DFT results

PET-OMat-S (machine-learned potential) gives Pb2Cd2SeTe3 (Pmmm) a cell volume per atom of 31 Å³/atom. DFT (PBEsol) predicts that ordered NbAs$_{0.25}$P$_{0.75}$ (No. 5) has an electronic DOS in a window of about ±0.4 eV centered on the Fermi energy of 0.263 states/eV per atom. RPBE gives MoGeSi (No. 107) ((001)-plane biaxial strain: +2.4%, cell clamped out of plane) a strain energy per atom of 20.89 meV per atom and an average in-plane normal stress (+ tensile, − compressive) of 8.942 GPa. DFT (PBE) gives wurtzite ZnS (P63mc) a static dielectric constant of 9. As measured, ZnS (sphalerite, F-43m) has a static permittivity of 8.3 (mineral). PBE+D3(BJ) predicts that NbWMo$_{2}$S$_{8}$ (No. 25) (uniaxial strain ∥ [100]: -1%) has a cell volume per atom of 17 Å³/atom. SevenNet-l3i5 (machine-learned potential) predicts that NaBiTi$_{2}$O$_{6}$ (No. 123) has a cell volume per atom of 12 Å³/atom. PBE+D3(BJ) gives NaCl-type NaBr a cell volume per atom of 26 Å³/atom. When NaBr (Fm-3m) is measured, the volume is 26.64 Å³/atom (diffraction). DFT (PBEsol) gives Hg$_{3}$Zn$_{2}$CdS$_{3}$Se$_{3}$ (No. 157) a cell volume per atom of 25 Å³/atom.